Crystal & Space group & observed & Functional & Volume per atom [A^3/atom] \\
\hline
monoclinic yttrium niobate & P2/c & YNbO4 (C2/c): volume = 12.22 Å³/atom (diffraction) & r2SCAN meta-GGA & 12.2 \\
monoclinic CaLaCrSnO$_6$ & Pc & - & r²SCAN+U & 12.2 \\
rhombohedral CdGaSbTe & R3m & - & r²SCAN+rVV10 & 31.3 \\
westerveldite (iron arsenide) & - & volume = 13.82 Å³/atom (diffraction) & r2SCAN meta-GGA & 14.0 \\
orthorhombic Sr$_2$ZnSnO$_5$ & Cmc2$_1$ & - & r2SCAN meta-GGA & 13.7 \\
huanghoite-(Ce) (BaCe(CO$_3$)$_2$F) & - & volume = 12.98 Å³/atom (diffraction) & r²SCAN+U & 12.9 \\
orthorhombic TaMnP & Pnma & - & r2SCAN meta-GGA & 13.2 \\
Ca2MgFeSi4O12 & C2, no. 5 & - & r²SCAN+U & 11.2 \\
cubic Dy$_2$CdS$_4$ & Fd$\bar{3}$m & - & r²SCAN+rVV10 & 25.0 \\
hexagonal LaMg$_2$ZnP$_3$ & P6$_3$/mmc & - & r2SCAN meta-GGA & 22.7 \\
trigonal BaCa$_2$P$_2$ & P$\bar{3}$m1 & - & r²SCAN+rVV10 & 30.5 \\
monoclinic Na$_2$CrCl$_4$ & P2$_1$/c & volume = 22.69 Å³/atom (diffraction) & r²SCAN+U & 22.5 \\
tetragonal Zr$_9$Se$_2$ & I4$_1$/amd & - & r2SCAN meta-GGA & 22.2 \\
monoclinic NaNi(SO$_4$)F·2H$_2$O & P2$_1$/m & - & r²SCAN+U & 9.5 \\
tetragonal zinc germanium arsenide & P$\bar{4}$m2 & ZnGeAs2 (I-42d): volume = 22.40 Å³/atom (diffraction) & r2SCAN meta-GGA & 22.5 \\
SnSi2O6 & C2/c & - & r2SCAN meta-GGA & 12.1 \\
AuAl & Pnma & - & r2SCAN meta-GGA & 17.3 \\
monoclinic Yb$_2$IrGe$_2$ & C2/m & volume = 19.61 Å³/atom (diffraction) & r2SCAN meta-GGA & 20.6 \\
Cs2NaTlF6 & Fm-3m & - & r2SCAN meta-GGA & 18.2 \\
tetragonal W$_5$Ge$_3$ & I4/mcm & - & r2SCAN meta-GGA & 15.1 \\
orthorhombic TiAsTe & Immm & volume = 20.00 Å³/atom (153 K, diffraction) & r2SCAN meta-GGA & 20.3 \\
trigonal lithium hexathiohypodiphosphate & P$\bar{3}$m1 & Li4P2S6 (P321): volume = 17.53 Å³/atom (298 K, diffraction) & r2SCAN meta-GGA & 17.7 \\
tetragonal CoGa$_2$Se$_4$ & I$\bar{4}$ & - & r2SCAN meta-GGA & 23.9 \\
tetragonal CeTeCl & P4/nmm & - & r²SCAN+rVV10 & 27.6 \\
trigonal strontium zinc niobate & P$\bar{3}$m1 & - & r2SCAN meta-GGA & 12.9 \\
trigonal In$_4$Sb$_2$S$_9$ & P$\bar{3}$c1 & - & r2SCAN meta-GGA & 23.5 \\
rhombohedral Ba$_7$CaIr$_2$O$_{12}$ & R32 & - & r2SCAN meta-GGA & 16.9 \\
monoclinic Bi$_2$InS$_4$Cl & C2/m & - & r²SCAN+rVV10 & 23.2 \\
hexagonal La$_3$MnGaSe$_7$ & P6$_3$ & volume = 25.68 Å³/atom (293 K, diffraction) & r²SCAN+rVV10 & 25.6 \\
SrBiSe2F & P4/nmm & - & r²SCAN+rVV10 & 24.9 \\
tetragonal DyBi$_2$O$_4$Br & P4/mmm & volume = 17.17 Å³/atom (diffraction) & r2SCAN meta-GGA & 17.4 \\
tetragonal U$_2$IrC$_2$ & I4/mmm & volume = 15.12 Å³/atom (diffraction) & r2SCAN meta-GGA & 15.3 \\